First-principles data

1. CoNiSi4 [R-3m, No. 166]: r2SCAN formation energy per atom -0.42 eV atom⁻¹
2. AlZn [Cmmm, No. 65]: LDA formation energy per atom 0.09 eV atom⁻¹
3. ordered Si2.5Ge0.5C2 [Imm2, No. 44], -3% [010] uniaxial strain: r2SCAN distance from silicon to the furthest atom in its first coordination sphere 1.935 Å, avg. transverse strain ε_T 0.650 %
4. Fe3Ni3Pt2 [P4mm, No. 99]: MACE-MPA-0 (machine-learned potential) (remark: without LO-TO splitting) ω_max(Γ) 239 cm⁻¹
5. SrSnSi2 [P4/mmm], at 0.5 GPa: PET-OMat-S (machine-learned potential) volume per atom 22.7 Å^3/atom
6. MgNiGeO4 [Imma]: PBE+U largest local spin magnetic moment μ_spin 1.770 μB
7. ordered Sn1.5Ge1.5N4 [Pm, No. 6], (001) biaxial strain, ε_∥ = +2.25%, ε_⊥ = 0: PBEsol (remark: doubtful) hole effective mass (harmonic mean over directions) 6.989 mₑ
8. RbNaSeO4 [P-3m1]: PBEsol formation energy per atom -1.37 eV atom⁻¹
9. InScSe3 [R-3c, No. 167]: PW91 (remark: doubtful: it includes the strain energy of another functional's geometry) formation energy per atom -1.02 eV atom⁻¹
10. ordered ZnSe0.25Te0.75 [P3m1, No. 156]: SevenNet-l3i5 (machine-learned potential) (remark: without LO-TO splitting) ω_max(Γ) 194 cm⁻¹
11. PtSiTa [F-43m, No. 216], under 16 GPa: PBE volume per atom 16.8 Å^3/atom
12. AlCoRu [Cmcm, No. 63]: LDA calculated E_g 0.00 eV
13. ordered TiGe0.5Si0.5O4 [C2/m, No. 12]: PBEsol calculated E_g 1.13 eV
14. AuCo3 [Pm-3m, No. 221]: optB88-vdW density of states within about 0.2 eV of the Fermi energy 1.035 states/eV per atom, avg. Fermi velocity v_F 3.489 10⁵ m/s, spin polarisation in the vicinity of the Fermi level -73.58 %, largest local spin magnetic moment μ_spin 1.628 μB
15. NbRu [R-3m]: PBEsol density 10.44 g/cc, mean NN distance 2.751 Å, a-axis lattice constant 2.841 Å, unit-cell parameter c 13.25 Å, shortest Ru–X distance (X any atom) 2.751 Å
16. PtNi3Si4 [Pm]: r2SCAN density of states within about 0.2 eV of the Fermi energy 0.256 states/eV per atom
17. Pb2HfZrO6 [P4mm], -1.6% biaxial strain in the (110) plane: SevenNet-l3i5+D3(BJ) (machine-learned potential) strain energy 6.723 meV per atom, ⟨σ_∥⟩ (tension positive) -4.850 GPa
18. BrPZn2 [R3m, No. 160]: LDA C44 7.79 GPa
19. Cu2S6TeV3 [P-62m, No. 189]: WC density of states within about 0.4 eV of the Fermi energy 0.473 states/eV per atom
20. half-Heusler NiSiTi: PBE density 5.162 g/cc, mean NN distance 2.414 Å, a-axis lattice constant 5.575 Å, ⟨d⟩ from the Ti site to its 4 NNs 2.414 Å
21. As2K4Zn [C2221, No. 20]: WC formation energy per atom -0.47 eV atom⁻¹
22. MoO5Pb2 [C2/m, No. 12], -1% [010] uniaxial strain: LAK calculated E_g 3.04 eV [measured: unstrained MoO5Pb2 (C2/m): band gap = 4.25 eV (single crystal, optical absorption edge)]
23. OZn [P42/mnm, No. 136]: GW (G0W0@PBE) calculated E_g^dir 1.814 eV [measured: OZn (P63mc): band gap = 3.37 eV (powder, 10 K, photoluminescence)]
24. ordered Si0.5Ge0.5 [Cm, No. 8], -1.6% isotropic strain within the (001) plane: CHGNet 0.3.0 (machine-learned potential) strain energy 2.644 meV per atom, ⟨σ_∥⟩ (tension positive) -1.340 GPa